First-principles data

With LDA, we obtain for ReS₈Sn₂Ta (P2/m, monoclinic) an electronic density of states near the Fermi level (within about 0.4 eV) of 0.524 states/eV per atom.

Calculations on Mg₆S₃Se₂Te (P4/mmm, tetragonal) with PBE yield a crystal density of 3.571 g/cm³, a ⟨dNN⟩ of 2.662 angstrom, an a of 3.878 angstrom, a c-axis lattice parameter of 16.32 angstrom and an average nearest-neighbor distance at the 6-coordinate Mg site of 2.735 angstrom.

With PBE, we obtain for GeSb₄SnTe₈ (Cm, monoclinic) (+2% uniaxial strain along [001]) a distance from tin to the furthest atom in its first coordination sphere of 3.504 angstrom and an average strain perpendicular to the loading direction of -0.271 %.

With PBEsol, we obtain for CaGaN (P4/nmm, tetragonal) (-1.6% biaxial strain in the (001) plane) an electronic density of states near the Fermi level (within about 0.2 eV) of 0.145 states/eV per atom, a strain energy Es of 4.877 meV/atom and a mean in-plane stress σ∥ (positive = tensile) of -3.117 GPa.

With HSE06, we obtain for Mg₃SSeTe (P3m1, trigonal) a theoretical energy band gap of 2.26 eV.

With PBEsol, we obtain for GaInO₆Sc₂ (R3, rhombohedral) (-1.2% biaxial strain in the (0001) plane) a theoretical minimum direct band gap of 3.312 eV.

Calculations on Li2TaNbO6 (R3) with LDA (remark: doubtful) yield a hole conductivity effective mass (directional harmonic mean) of 2.872 m₀.

With PBEsol, we obtain for LiO (P42/mmc) a crystal density of 1.828 g/cm³, a ⟨dNN⟩ of 1.905 angstrom, an a of 3.284 angstrom, a c-axis lattice parameter of 3.864 angstrom and an average nearest-neighbor distance at the 4-coordinate Li site of 1.905 angstrom. In the lab, LiO (P63/mmc) shows a density of 2.31 g/cm³.

With SCAN, we obtain for NbTe₄W (Cm, monoclinic) a theoretical energy band gap of 0.00 eV.

Calculations on GeNi₂Pt₂Si (P6̄m2, hexagonal) with PBE yield a volume of 13.3 Å³/atom.

Calculations on Al₂CaIn₂ (Imm2, orthorhombic) with LDA yield a formation enthalpy of -0.21 eV/atom.

With PBE, we obtain for GeMgMn (P4/nmm, tetragonal) (-1.5% uniaxial strain along [001]) a volume of 16.2 Å³/atom. As measured, unstrained GeMgMn (P4/nmm) has a volume of 17.21 Å³/atom (diffraction).